First-principles data

## goethite (HFeO₂) [Pnma], +1% uniaxial strain parallel to [100]
GGA-PBE results
calculated smallest direct gap: 0.461 eV

## CdSiN2 [R3m], +1% biaxial strain in the (0001) plane
GGA-PBEsol results
volume: 12 Å³/atom

## Ta₅SbAs₃ [Cm], (001) in-plane biaxial strain of +1%
CHGNet 0.3.0 (machine-learned potential) results
volume: 20 Å³/atom

## Cd3SeTe2 [P-3m1]
GGA-PBEsol results
volume: 25 Å³/atom

## Cs₂SiCl₂F₄ [I4/mmm]
PET-MAD-S 1.6 (machine-learned potential) results
volume: 23 Å³/atom

## Ge₂HfSnO₆ [P4/mmm]
LDA results
calculated smallest direct gap: 1.556 eV

## Cd₂SeS [P-4m2], (001) in-plane biaxial strain of +1.5%
GGA-PBE results
volume: 28 Å³/atom

## Hf₃SnO₈ [Pmm2], -1% uniaxial strain parallel to [100]
GGA-PBE results
remark: doubtful
hole mass (harmonic mean over directions): 1.443 m_e

## Ge₈SiC [Imm2]
r²SCAN+rVV10 results
volume: 20 Å³/atom

## InSn [Cmme], (100)-plane biaxial strain: -4.5%, cell clamped out of plane
GGA-PBE results
remark: doubtful
energy relative to the unstrained cell: 32.83 meV/atom

## Cs₃NiF₆ [P-1]
PBE+U results
net magnetic moment: 0.3 μB/atom

## MnCoSb2As2 [Pm], +1.8% shear strain between [010] and [001]
GGA-PBE results
net magnetic moment: 0.3 μB/atom

## Zr₂VRu₃Si₃ [Amm2], (001) in-plane biaxial strain of +1.2%
MACE-MPA-0 (machine-learned potential) results
energy relative to the unstrained cell: 4.087 meV/atom
mean in-plane stress, positive in tension: 3.498 GPa

## In₅GaAs₆ [P-4m2], P = 0.5 GPa
GGA-PBEsol results
remark: without LO-TO splitting
highest zone-center phonon frequency: 241 cm-1

## VMoGeSi₃ [Amm2]
GGA-PBE results
formation energy: -0.4 eV/atom

## MgSnO₂ [Imma], P = 8 GPa
PBE+D3(BJ) results
volume: 14 Å³/atom

## Rh2Sn [Pnma], +2% uniaxial strain along [010]
r²SCAN results
volume: 16 Å³/atom
measured: unstrained Rh2Sn (Pnma): volume 15.94 Å³/atom (diffraction)

## NiCu₅ [P4/mmm], +0.5% uniaxial strain parallel to [100]
GGA-PBE results
density of states within about 0.2 eV of the Fermi level: 0.477 states/eV per atom
energy relative to the unstrained cell: 0.264 meV/atom
uniaxial stress, positive in tension: 0.839 GPa

## rock-salt CdTe [Fm-3m]
r²SCAN results
bulk modulus: 54 GPa
measured: bulk modulus 68.7 GPa (6-coordinate, high-pressure phase)

## YHfCu2Si4 [P4mm]
GGA-PBEsol results
density of states within about 0.2 eV of the Fermi level: 0.431 states/eV per atom

## Li5Ni2O2F5 [I4/mmm]
PBE+U results
lattice constant a: 2.923 Å
lattice constant c: 28.72 Å

## CaSn₃Se₂S₂ [P4/mmm], (001) in-plane biaxial strain of -1%
GGA-PBEsol results
lattice constant a: 5.775 Å
lattice constant c: 5.852 Å
density: 5.261 g/cm³
mean distance to the nearest neighbour: 2.887 Å
shortest distance from Ca to its first shell of neighbours: 2.887 Å
longest distance from Ca to its first shell of neighbours: 2.926 Å

## tetragonal ZrO₂, (001) in-plane biaxial strain of +2.4%
CHGNet 0.3.0 (machine-learned potential) results
lowest optical phonon at the zone centre (negative if imaginary): -99.83 cm⁻¹

## CaZn₃O₄ [C2/m]
GGA-PBEsol results
mean electron effective mass: 0.24 m_e

## Al₂PAs [P3m1], +3% uniaxial strain parallel to [0001]
LDA results
lowest optical phonon at the zone centre (negative if imaginary): 50.77 cm⁻¹
mean electronic relative permittivity: 8.969

## InGa₅PAs₅ [P3m1]
GFN1-xTB (tight binding) results
volume: 24 Å³/atom

## V₃AgZn₈ [P4/mmm]
r²SCAN results
remark: doubtful: it includes the strain energy of another functional's geometry
formation energy: 0.0 eV/atom

## InSc2AlN4 [P-4m2]
GGA-PBEsol results
lowest optical phonon at the zone centre (negative if imaginary): 101.6 cm⁻¹

## TaMnCoAl [F-43m]
PET-OMat-S (machine-learned potential) results
volume: 13 Å³/atom

## L12 Pt₃Ni [Pm-3m]
GGA-PBE results
remark: doubtful
net magnetic moment: 0.3 μB/atom

## CaAg [Cmcm], (001) in-plane biaxial strain of +1%
r²SCAN results
longest distance from Ag to its first shell of neighbours: 3.258 Å
strain normal to the (001) plane: -0.854 %

## MgZnO₂ [R3m], (0001) in-plane biaxial strain of -1.5%
GGA-PBE results
lattice constant a: 3.221 Å
lattice constant c: 16.07 Å
density: 4.197 g/cm³
mean distance to the nearest neighbour: 1.979 Å
shortest distance from Zn to its first shell of neighbours: 1.994 Å
longest distance from Zn to its first shell of neighbours: 1.999 Å